HSE06 hybrid DFT run on monoclinic CsBrF2 (C2/m) finished: V/N = 32 Å^3/atom
r2SCAN meta-GGA run on triclinic Mg3Hf2Zr4In3 (P-1) finished: density = 7.291 g/cc, c-axis length = 7.646 Å, mean Zr–neighbor distance (12 nearest neighbors) = 3.128 Å, mean Hf–neighbor distance (12 nearest neighbors) = 3.125 Å
vdW-DF-cx run on rhombohedral CoPdGe4 (R-3m), -3% (0001) biaxial strain, out-of-plane dimension fixed finished: electronic DOS in a window of about ±0.2 eV centered on the Fermi energy = 0.342 states/eV per atom
HSE06 hybrid DFT run on orthorhombic YSc2AlN4 (Pmmm) finished: V/N = 11 Å^3/atom
SCAN+rVV10 run on trigonal ordered CuS0.25Se0.25Te0.5 (P3m1), under biaxial strain of +2% in the (10-10) plane finished: electronic DOS in a window of about ±0.2 eV centered on the Fermi energy = 0.712 states/eV per atom
rVV10 run on monoclinic PtClBr3 (Cc) finished: V/N = 27 Å^3/atom
DFT (PBEsol) run on orthorhombic HfW2C2 (Immm), using the TiW2C2 cell parameters finished: lowest zone-center optical phonon frequency (negative if imaginary) = 157.9 cm⁻¹
HSE06 hybrid DFT run on tetragonal ordered Cs0.5K0.5MgSb0.75As0.25 (I4mm) finished: ΔHf = -0.7 eV/atom
TASK run on Zr2N2O (I4/mmm), +0.8% biaxial strain in the (001) plane finished: calculated direct band gap = 2.723 eV
DFT-LDA run on tetragonal zirconia, at p = 15 GPa finished: V/N = 10 Å^3/atom [lab value: ZrO2 (P42/nmc) at ambient pressure: volume 11.16 Å³/atom (diffraction)]
r2SCAN meta-GGA run on rhombohedral CoPbF6 (R-3) finished: magnetic moment per atom = 0.4 μB/atom
DFT (PBEsol) run on tetragonal ZrWCoSi2 (I-4m2), under biaxial strain of -1.5% in the (110) plane (remark: without LO-TO splitting) finished: highest phonon wavenumber at q = 0 (without LO–TO splitting) = 539 cm⁻¹
r2SCAN meta-GGA run on anti-rutile dititanium nitride, uniaxial strain ∥ [110]: +0.75% finished: a-axis lattice constant = 4.950 Å, c-axis length = 3.019 Å, density = 4.927 g/cc, mean distance to the closest neighbouring atom = 2.072 Å, min. Ti–1NN distance = 2.068 Å, longest Ti bond length in the first coordination shell = 2.088 Å [lab value: unstrained Ti2N (P42/mnm): density 4.913 g/cm³ (X-ray density); unstrained Ti2N (rutile, P42/mnm): a = 4.945, c = 3.034 Å]
SCAN run on monoclinic MgAgInTe3 (Cm) (remark: doubtful: it includes the strain energy of another functional's geometry) finished: ΔHf = -0.5 eV/atom
r²SCAN+D3(BJ)-ATM run on cubic Fr2AgBiBr6 (Fm-3m) finished: directionally averaged hole effective mass (harmonic mean) = 0.387 m_e, highest zone-center phonon frequency of the computed cell = 176.2 cm⁻¹
MACE-MPA-0 (machine-learned potential) run on Pb2TiHfO6 (P4mm) finished: lowest zone-center optical phonon frequency (negative if imaginary) = -92.69 cm⁻¹